Computed values

Mg4Ir10CoNiB4 (P4/m), under biaxial strain of -3.6% in the (001) plane, other dimensions fixed; MACE-MPA-0 (machine-learned potential); energy relative to the unstrained cell 58.29 meV/atom; mean in-plane stress, positive in tension -22.83 GPa
Sb (P63/mmc); SevenNet-l3i5 (machine-learned potential); energy relative to the R-3m structure 283.5 meV/atom
InBNSb (P3m1), (11-20)-plane biaxial strain: +1.5%; PET-MAD-S 1.6 (machine-learned potential); energy relative to the unstrained cell 4.535 meV/atom; mean in-plane stress, positive in tension 2.757 GPa
AgInFe2Te4 (I-42m); MACE-MPA-0 (machine-learned potential); lowest optical phonon at the zone centre (negative if imaginary) 48.50 cm⁻¹
Ti4GeSi7 (C2), +2% uniaxial strain along [001]; r2SCAN meta-GGA (remark: doubtful: the average over energy may be far from the value at the Fermi level itself, and can even change the other way); density of states within about 0.4 eV of the Fermi level 0.334 states/eV per atom
α-Al2O3; GGA-PBE; theoretical smallest direct gap 6.118 eV; vs experiment: band gap 8.8 eV (α, 300 K)
Mo2RuN3 (P-6m2); r2SCAN meta-GGA; volume 10.1 Å³/atom
ordered Mg0.5Zn0.5O (R3m), (0001)-plane biaxial strain: +2%; WC; theoretical band gap 1.53 eV; vs experiment: Mg0.5Zn0.5O (alloy): band gap 4.5 eV (film, metastable solid solution)
SnSi5Ge6 (C2); GGA-PBE; formation energy 0.05 eV/atom
ZnGeN2 (R3m), uniaxially strained by +2% along [0001]; PBE+D3; lowest optical phonon at the zone centre (negative if imaginary) 118.2 cm⁻¹
tetragonal HfO2, (001)-plane biaxial strain: -1.2%; HSE06@PBE; theoretical smallest direct gap 6.481 eV; vs experiment: unstrained HfO2 (monoclinic, P21/c): smallest direct gap 5.61 eV (powder, 300 K, diffuse reflectance)
ZrFePd (Imma); PET-OMat-S (machine-learned potential); lowest optical phonon at the zone centre (negative if imaginary) 43.36 cm⁻¹
Ge3Sn (P-4m2); B3PW91 (remark: doubtful: the run may have ended in a false, metastable or unconverged electronic or spin state); theoretical band gap 0.00 eV
half-Heusler YNiBi; MACE-MPA-0 (machine-learned potential); bulk modulus 98 GPa
ordered PbGe0.5Sn0.5 (R3m); GGA-PBEsol; density of states within about 0.2 eV of the Fermi level 0.230 states/eV per atom; mean Fermi velocity 6.570 10⁵ m/s
CuGaAsF (I212121); PET-MAD-S 1.6 (machine-learned potential); shear modulus (Hill average) 19.35 GPa; Young's modulus (Hill average) 43.42 GPa